{"compound": "SnCoO2", "space_group": "No. 47", "method": "SevenNet-l3i5 (machine-learned potential)", "remark": "doubtful", "highest zone-centre vibration of the computed cell [cm⁻¹]": 295.0}
{"compound": "CaSnF6", "space_group": "No. 148", "method": "DFT (PBE)", "calculated smallest direct gap [eV]": 5.382}
{"compound": "Hf3TaFe8", "space_group": "No. 156", "method": "DFT (PBE)", "density of states within about 0.4 eV of the Fermi level [states/eV per atom]": 0.988, "spin polarisation near the Fermi level [%]": -9.83, "largest spin moment on one atom [μB]": 1.751, "experiment": "Hf3TaFe8 (P63/mmc): ordered moment = 1.02 μB (for Fe, 2 K, neutron powder diffraction)"}
{"compound": "Ga2HfZrP4F2", "space_group": "No. 44", "system": "at p = 4 GPa", "method": "r2SCAN meta-GGA", "volume [Å³/atom]": 18.3}
{"compound": "niobium nitride", "space_group": "No. 225", "method": "DFT (PBE)", "bulk modulus [GPa]": 309, "experiment": "bulk modulus = 292 GPa (single crystal, from measured single-crystal elastic constants)"}
{"compound": "Pd3Ni3GeSi2", "space_group": "No. 174", "method": "WC", "volume [Å³/atom]": 12.7}
{"compound": "InGaP2", "space_group": "P3m1", "system": "+4.5% biaxial strain in the (0001) plane, other dimensions held", "method": "GW (G₀W₀@PBE)", "calculated band gap [eV]": 0.76, "experiment": "InGaP2 (phase not stated): band gap = 1.83 eV (p-type layer in tandem cell)"}
{"compound": "Li2SbNbO6", "space_group": "R-3", "system": "+1% uniaxial strain along [11-20]", "method": "PW91", "calculated band gap [eV]": 2.85}
{"compound": "TiMo3", "space_group": "No. 65", "system": "using the WMo3 cell parameters", "method": "r2SCAN meta-GGA", "calculated band gap [eV]": 0.00}
{"compound": "Sn7ZnSe8", "space_group": "No. 8", "method": "rev-vdW-DF2", "density [g/cm³]": 5.895, "mean distance to the nearest neighbour [Å]": 2.729, "lattice constant a [Å]": 6.040, "lattice constant b [Å]": 5.965, "lattice constant c [Å]": 23.90, "β of the conventional cell [°]": 90.32}
{"compound": "BaSrHf2O6", "space_group": "No. 123", "system": "(001)-plane biaxial strain: -1.5%", "method": "r2SCAN meta-GGA", "remark": "doubtful", "energy relative to the unstrained cell [meV/atom]": 8.802}
{"compound": "LuYSc2O6", "space_group": "P4/mmm", "system": "on the lattice of LaYSc2O6", "method": "DFT (PBEsol)", "mean distance to the nearest neighbour [Å]": 2.162, "mean distance from the Lu site to its 12 nearest neighbours [Å]": 2.817}
{"compound": "KNaMgF4", "space_group": "I4mm", "method": "GW (G₀W₀@PBE)", "calculated band gap [eV]": 10.17}
{"compound": "SrTiO3", "space_group": "Amm2", "system": "+1.6% uniaxial strain along [100], other dimensions held", "method": "GW (G₀W₀@PBE)", "calculated band gap [eV]": 3.37, "experiment": "SrTiO3 (perovskite): band gap = 3.2 eV (n-type anode, band-gap light photon energy)"}
{"compound": "EuPd2Zn2Al", "space_group": "No. 191", "method": "PBE+U", "largest spin moment on one atom [μB]": 6.730}
{"compound": "V8Al2C3N3", "space_group": "P3m1", "method": "DFT (PBE)", "volume [Å³/atom]": 10.5}
{"compound": "K2TeOF4", "space_group": "Cmcm", "method": "r2SCAN meta-GGA", "lattice constant a [Å]": 6.247, "lattice constant b [Å]": 13.40, "lattice constant c [Å]": 6.624, "density [g/cm³]": 3.568, "mean distance to the nearest neighbour [Å]": 2.169, "shortest distance from F to its first shell of neighbours [Å]": 2.072, "experiment": "a = 6.3, b = 13.989, c = 6.517 Å (diffraction, on the paper's own axes)"}
{"compound": "SnGe9", "space_group": "No. 44", "method": "GFN1-xTB (tight binding)", "density of states within about 0.2 eV of the Fermi level [states/eV per atom]": 0.027, "shear modulus (Hill average) [GPa]": 31.50, "Young's modulus (Hill average) [GPa]": 82.04, "Poisson's ratio (Hill average)": 0.302, "Vickers hardness (empirical estimate) [GPa]": 4.756, "longitudinal speed of sound in a polycrystal [km/s]": 4.654}
{"compound": "SnSiO4", "space_group": "Cmmm", "method": "DFT-LDA", "static dielectric constant": 12.2}
{"compound": "EuGa2S2Se2", "space_group": "No. 6", "system": "(001)-plane biaxial strain: -1.5%", "method": "DFT (PBE)", "lattice constant a [Å]": 6.026, "lattice constant b [Å]": 10.54, "lattice constant c [Å]": 6.217, "density [g/cm³]": 4.928, "mean distance to the nearest neighbour [Å]": 2.460, "shortest distance from Se to its first shell of neighbours [Å]": 2.402}
{"compound": "LaFeAl2O6", "space_group": "No. 121", "method": "PET-OMat-S (machine-learned potential)", "remark": "not the ground state; without LO-TO splitting", "highest zone-center phonon [cm-1]": 745}
{"compound": "CuTlAl", "space_group": "No. 69", "method": "AM05", "density of states within about 0.2 eV of the Fermi level [states/eV per atom]": 0.376}
{"compound": "HfZrTa2Si4", "space_group": "No. 47", "method": "PET-MAD-S 1.6 (machine-learned potential)", "formation energy [eV/atom]": -0.33}
{"compound": "CuCd4As3", "space_group": "P-6m2", "method": "DFT (PBEsol)", "density of states within about 0.2 eV of the Fermi level [states/eV per atom]": 0.336}